Computed values

We ran PET-OMat-S (machine-learned potential) on YPdP (space group P-6m2) and found that its formation energy is -1.27 eV atom⁻¹.
When orthorhombic F (fluorine) (space group Fmmm, #69) is calculated with HSE06+D3, the largest F–ligand distance in the first coordination shell is 1.389 Å.
When monoclinic C16H28CuN2O2 (space group C2/c, #15) is calculated with r2SCAN+D4, the cell volume per atom is 8.7 Å^3/atom. In experiments on it, the volume is 9.14 Å³/atom (173 K, diffraction).
We ran r2SCAN+D4 on triclinic C7H7IO4 (space group P-1, #2) (remark: doubtful: it includes the strain energy of another functional's geometry) and found that its formation energy is -0.52 eV atom⁻¹.